Calculated properties

| Compound | Symmetry | measured | Functional | Volume [Å³/atom] |
|---|---|---|---|---|
| Y4BaTe6 | #63 | - | r2SCAN+rVV10 | 33 |
| CsCl-type CoSc | - | volume 15.55 Å³/atom (diffraction) | r²SCAN | 15 |
| Pu3URb3S8 | #166 | - | r2SCAN+rVV10 | 30 |
| Ga2BaTe4 | #66 | - | r2SCAN+rVV10 | 35 |
| Ni2Zr2Sb | #127 | - | r²SCAN | 17 |
| Ra3Os2O9 | R-3m | - | r²SCAN | 15 |
| Sr10Mg5W4MoO30 | P-1 | - | r²SCAN | 12 |
| RuRb2BrCl5 | #107 | - | r2SCAN+rVV10 | 27 |
| Al2BaP2 | #14 | - | r²SCAN | 24 |
| NaCa2GaF8 | Cmmm | - | r²SCAN | 14 |
| Sc5Y3 | #123 | - | r²SCAN | 28 |
| AlAuPtPd | #99 | - | r²SCAN | 15 |
| IrHg2Rb2O6 | #2 | - | r²SCAN | 18 |
| C11H20N2O2 | #7 | - | r2SCAN+rVV10 | 8 |
| Hg4MgS5 | #119 | - | r2SCAN+rVV10 | 25 |
| Zr3HfC2S2 | #156 | - | r²SCAN | 15 |
| SrMg11Pt | C2/m | - | r²SCAN | 23 |
| Ga4Rh5Ni | #123 | - | r²SCAN | 13 |
| MnBr2 | #166 | - | r2SCAN+U+rVV10 | 27 |
| LaRbSiSe4 | #11 | - | r2SCAN+rVV10 | 30 |
| RhLa2Ge3 | #69 | - | r²SCAN | 23 |
| In6Ni4Ca | #121 | - | r²SCAN | 19 |
| AlAuNb6 | #200 | - | r²SCAN | 18 |
| CuEr2Ge6 | #38 | - | r²SCAN | 19 |